rhombohedral LiVSe2 in R3m
functional: DFT (LDA)
volume: 15.9 Å³/atom

orthorhombic ScInGa2Se6 in Imm2
functional: DFT-r2SCAN
volume: 25.2 Å³/atom

Cd3ZnTe4 in P-43m
functional: SCAN
volume: 32.7 Å³/atom

tetragonal CsNaOsO4 in I-4
functional: DFT-PBEsol
volume: 23.0 Å³/atom

orthorhombic VCoSi in Pnma
functional: DFT-PBEsol
volume: 11.7 Å³/atom
experiment: volume 12.23 Å³/atom (293 K, diffraction)

hexagonal Os6BSi2 in P-62m
functional: DFT-r2SCAN
volume: 12.7 Å³/atom

trigonal W2Ta2S5Te3 in P3m1
functional: rev-vdW-DF2
volume: 21.3 Å³/atom

Li2UO4 in I4/mmm
functional: SevenNet-0 (machine-learned potential)
volume: 14.2 Å³/atom
experiment: Li2UO4 (Pnma): volume 11.73 Å³/atom (diffraction)

BaSrMg2Si2 in P4mm, -3.6% uniaxial strain along [100]
functional: DFT-PBEsol
volume: 25.8 Å³/atom

L12 TaCo3, ε_[111] = -3%, uniaxial
functional: DFT-PBEsol
volume: 11.4 Å³/atom
experiment: unstrained TaCo3 (Pm-3m): volume 12.36 Å³/atom (diffraction)

triclinic CH3N3O2S in P-1, ε_[001] = +1%, uniaxial
functional: rVV10
volume: 11.2 Å³/atom
experiment: unstrained CH3N3O2S (P-1): volume 11.45 Å³/atom (120 K, diffraction)

orthorhombic Ga4PAsSb2 in Amm2, under 0.5 GPa
functional: WC
volume: 25.1 Å³/atom

orthorhombic Y4PtGa3 in Imm2, under 1.5 GPa
functional: DFT-r2SCAN
volume: 23.0 Å³/atom

Ag2HgSnSe4 in Pmn21, +2% uniaxial strain along [010]
functional: DFT-r2SCAN
volume: 28.4 Å³/atom
experiment: unstrained Ag2HgSnSe4 (Pmn21): volume 27.13 Å³/atom (diffraction)

TiMoTaO6 in P-31c, +1.5% uniaxial strain along [11-20]
functional: DFT-PBEsol
volume: 11.0 Å³/atom

rhombohedral caesium cyanide in R3m
functional: PET-OMat-S (machine-learned potential)
volume: 26.6 Å³/atom